DFT results

| compound | space group | system | functional | remark | result | expt. |
|---|---|---|---|---|---|---|
| Sc4CN | P2/m | Ni interstitial | r²SCAN | - | binding energy of one added Ni atom -0.29 eV; volume that one added Ni atom takes up 10.5 Å³; change of the cell's net moment with one Ni atom added 0.00 μB | - |
| Ag2CuSbS4 | I-42m | - | r²SCAN+rVV10 | - | calculated band gap 0.00 eV | - |
| LaCuW2O8 | P-1 | - | HSE06 | - | volume 13.7 Å³/atom | volume = 13.50 Å³/atom (diffraction) |
| Nb2Mn3Co(10-10) surface | P63/mmc | - | r²SCAN | - | work function 4.10 eV | - |
| Ti3NbO | Pm-3m | - | r²SCAN | - | shear modulus 70 GPa; Young's modulus 186 GPa | - |
| Ba2SrSeO6 | Fm-3m | - | HSE06 | - | calculated band gap 4.57 eV | - |
| Sc5SbTe5 | C2/m | - | r²SCAN | - | density 5.42 g/cm³; energy above competing phases 28 meV/atom; cohesive energy 4.45 eV/atom; states at Fermi level 0.42 per eV per atom | - |
| MnFe2Ga3(131) surface | Cmmm | - | r²SCAN | on (131), C next to Fe, O to Fe and Ga, at a higher saddle than the lowest, with the bond at 1.57 Å | transition-state energy for splitting CO2 in r2SCAN 0.51 eV | - |
| Sc3RuC4(001) surface | Immm | - | r²SCAN+rVV10 | - | work function 2.24 eV | - |
| Cs16MgHg7I8Br24(001) surface | Cm | - | r²SCAN | - | surface energy 0.07 J/m2 | - |
| CdCN2 | I-42d | - | r²SCAN | - | bulk modulus 47 GPa | - |
| Ca4MgAl2Si3O14 | P1 | - | r²SCAN+rVV10 | - | volume 12.5 Å³/atom | - |